Calculated properties

| crystal | symmetry | theory | remark | result | measured |
|---|---|---|---|---|---|
| Cu1 Dy1 Rb2 Se3 | R-3m | DFT (PBEsol) | - | calculated density 5.43 g cm⁻³ | - |
| K2NaNiF6 | I4/mmm | r²SCAN+U | the magnetic order is undecided | maximum atomic magnetic moment μ_max 0.90 μ_B; magnetization 0.09 T; lowest energy among non-FM spin configurations, referenced to FM 0.0 meV per magnetic atom | - |
| Cl1 Li3 S3 Te1 | R3m | r²SCAN+rVV10 | - | B_0 26 GPa | - |
| Lu3 O6 Rh1 | R-3 | G0W0 from r²SCAN, before the exciton | - | one-shot GW bandgap before subtracting the exciton binding energy 4.00 eV | - |
| Cd2 K1 Mn2 P3 | R-3m | r²SCAN+rVV10 | - | maximum atomic magnetic moment μ_max 3.99 μ_B; magnetization 0.00 T; lowest energy among non-FM spin configurations, referenced to FM -250.1 meV per magnetic atom | - |
| N1 W1 | R-3m | DFT (PBE) | - | V/N 16.0 Å³ per atom | N1 W1 (P-6m2): volume 10.23 Å³/atom (diffraction) |
| Fe1 H7 La1 | R3m | DFT (r2SCAN) | - | magnetic moment per atom 0.00 μB/atom | - |
| La2 Mn3 O3 P3 Y1 | P4/nmm | DFT (r2SCAN) | - | magnetic moment per atom 0.00 μB/atom | - |
| Bi1 Mn1 O6 Te1 | C2/c | r²SCAN+U | - | E_form -1.52 eV atom⁻¹ | - |
| K3FeO4 | I-42m | DFT (PBE) | - | maximum atomic magnetic moment μ_max 1.94 μ_B; magnetization 0.00 T; lowest energy among non-FM spin configurations, referenced to FM -1 meV per magnetic atom | - |
| Br3 Cl6 Sb1 | C2 | hybrid DFT (HSE06) | - | calculated min. direct gap 2.53 eV | - |
| pentlandite-type Co9Se8 | - | r²SCAN+rVV10 | - | calculated density 7.02 g cm⁻³; energy relative to the most stable decomposition products 85 meV atom⁻¹; cohesive energy per atom 4.11 eV atom⁻¹; density of states at the Fermi level 0.56 per eV per atom | - |
| Lu2 Rh3 Zr1 | P-3m1 | DFT (PBE) | - | B_0 133 GPa | - |
| TbSbS3 | Cmc21 | DFT (r2SCAN) | - | calculated density 5.31 g cm⁻³ | - |
| F1 Li1 S1 Sr1 | P4/nmm | hybrid DFT (HSE06) | - | calculated E_gap 4.68 eV | - |
| Se2 Te1 | P21212 | r²SCAN+D3 | - | magnetic moment per atom 0.00 μB/atom | - |